cubic BaZrO3 in Pm-3m
functional: HSE06@PBE
calculated lowest direct bandgap: 5.290 eV
lab value: smallest direct gap 5.3 eV (cubic perovskite, Gamma-Gamma)

InGaPAs in R3m, #160, +0.75% [11-20] uniaxial strain
functional: MACE-MPA-0 (machine-learned potential)
energy difference ΔE with respect to the unstrained lattice: 0.336 meV per atom
σ_uniaxial (tensile > 0): 0.568 GPa

ordered Sn₀.₅Ge₀.₅O₂ in I-4m2, #119, +2.4% [001] uniaxial strain
functional: r2SCAN meta-GGA
volume: 12.1 Å3/atom

CsAlO₂ (cesium aluminate) in Fd-3m, #227, +1% (001) biaxial strain
functional: DFT (PBEsol)
calculated bandgap energy: 4.29 eV

rock-salt ZrN in Fm-3m
functional: PW91
volume: 12.2 Å3/atom
lab value: volume 11.99 Å³/atom (diffraction)

WP (tungsten phosphide) in P-6m2, #187
functional: PET-OMat-S (machine-learned potential)
volume: 14.6 Å3/atom
lab value: WP (Pnma): volume 14.39 Å³/atom (diffraction)

ordered GaTe₀.₅Se₀.₅ in P3m1, #156, P3m1 configuration, 33% heteroatomic pairs
functional: PBE+D3(BJ)
ρ: 5.284 g/cc
average nearest-neighbor distance ⟨d_NN⟩: 2.517 Å
unit-cell parameter a: 3.939 Å
unit-cell edge length c: 32.37 Å

Ti₃NbCo₁₂ in Cmmm, #65, under an applied pressure of 10 GPa
functional: LAK
DOS near E_F (about ±0.4 eV): 0.827 states/eV per atom

WTeSe₆ in R-3, #148
functional: PET-OMAD-S (machine-learned potential)
volume: 23.8 Å3/atom

CsRbBr2 in R-3m
functional: PBE+D3
formation energy per atom: -2.05 eV atom⁻¹

BiTeI (bismuth telluroiodide), freestanding sheet, +1% in-plane biaxial strain
functional: BLYP
remark: doubtful
IP: 5.89 eV

GaSBr, sheet
functional: PBE0@PBE
IP: 7.27 eV